First-principles data

strontium hafnium oxide [R3m]
functional: PBEsol
theoretical E_g (direct): 4.021 eV
observed: SrHfO3 (Pnma): band gap = 6.1 eV (film, spectroscopic ellipsometry)

caesium magnesium fluoride [Pm-3m], +2.4% biaxial strain in the (001) plane
functional: GW (G0W0@PBE)
theoretical E_g (direct): 10.26 eV

Ga2AlPAs2 [I-4m2], -3.6% biaxial strain in the (100) plane
functional: GW (G0W0@PBE)
theoretical E_g (direct): 1.550 eV

CsTlTiCl6 [P3m1]
functional: HSE06
theoretical E_g (direct): 3.546 eV

Ga3P2As [P3m1], on the lattice of Al3P2As
functional: PBEsol
theoretical E_g (direct): 1.077 eV

ordered Hf0.5Zr0.5SSe [Pm], +2.4% uniaxial strain along [010], other dimensions held
functional: HSE06@PBE
theoretical E_g (direct): 1.528 eV

HfSiC2 [Pm]
functional: HSEsol
theoretical E_g (direct): 1.143 eV

B1 cadmium monosulfide, at 3 GPa
functional: PBE
theoretical E_g (direct): 1.801 eV
observed: CdS (wurtzite, P63mc) at ambient pressure: band gap = 2.42 eV (at Γ)

rhombohedral bismuth iron oxide [R3c], +1.5% biaxial strain in the (0001) plane, other dimensions held
functional: PBE
theoretical E_g (direct): 1.073 eV

ordered GaTe0.25Se0.5S0.25 [R3m], +1.2% biaxial strain in the (0001) plane
functional: PBE+D3(BJ)
theoretical E_g (direct): 0.398 eV

ordered AgLiTa1.5Nb0.5O6 [R3]
functional: HSE06@PBE
theoretical E_g (direct): 4.076 eV

InAlN2 [P3m1], +0.75% uniaxial strain along [1-100]
functional: GW (G0W0@PBE)
theoretical E_g (direct): 1.797 eV
observed: Al0.5In0.5N (alloy, wurtzite, P63mc): optical gap = 2.56 eV (film, sputtered on sapphire, degenerate n-type 10^20-10^21 cm-3, Burstein-Moss shifted)

MgZn4O5 [R-3m]
functional: PBE
remark: doubtful
theoretical E_g (direct): 1.204 eV
observed: Zn0.8Mg0.2O (alloy, Fm-3m): smallest direct gap = 4.73 eV (film, abstract says band gap)

Al4P3As [Pm]
functional: WC
theoretical E_g (direct): 1.693 eV

w-boron nitride [P6_3mc], +0.75% biaxial strain in the (0001) plane
functional: HSE06@PBE
theoretical E_g (direct): 9.869 eV
observed: BN (hexagonal (layered), P63/mmc): smallest direct gap = 6.42 eV (film, 300 K, photocurrent excitation spectroscopy)

InGaO3 [Cm]
functional: PBE0@PBE
theoretical E_g (direct): 3.835 eV
observed: InGaO3 (β-Ga2O3 type, C2/m): band gap = 3.3 eV (approximate)

ordered WS0.5Se1.5 [Pmn2_1], +1.8% shear strain between [100] and [010]
functional: PBEsol
theoretical E_g (direct): 1.188 eV

stishovite (silicon(IV) oxide)
functional: GLLB-SC
theoretical E_g (direct): 8.973 eV
observed: optical gap = 8.75 eV (single crystal, 290 K, optical absorption threshold)

KAg2PS4 [I-42m]
functional: HSE06@PBE
theoretical E_g (direct): 3.152 eV

ordered In0.5Ga0.5S [I222], on the lattice of InGaSe2
functional: LDA
remark: doubtful: the gap is so narrow that the bands may be crossed or inverted
theoretical E_g (direct): 0.130 eV

ordered Cd0.75Hg0.25Se [Pm]
functional: B3LYP
theoretical E_g (direct): 1.175 eV

hexagonal GeSb4Te7 [P-3m1], +1% biaxial strain in the (0001) plane
functional: GLLB-SC
theoretical E_g (direct): 0.337 eV

c-boron monoarsenide
functional: GLLB-SC
theoretical E_g (direct): 3.863 eV
observed: smallest direct gap = 4.12 eV (zinc blende, 300 K, spectroscopic ellipsometry)

hexagonal WO3 [P6/mmm]
functional: LDA
theoretical E_g (direct): 1.255 eV
observed: WO3 (P21/c): smallest direct gap = 3.5 eV (direct optical gap, photoelectrochemical)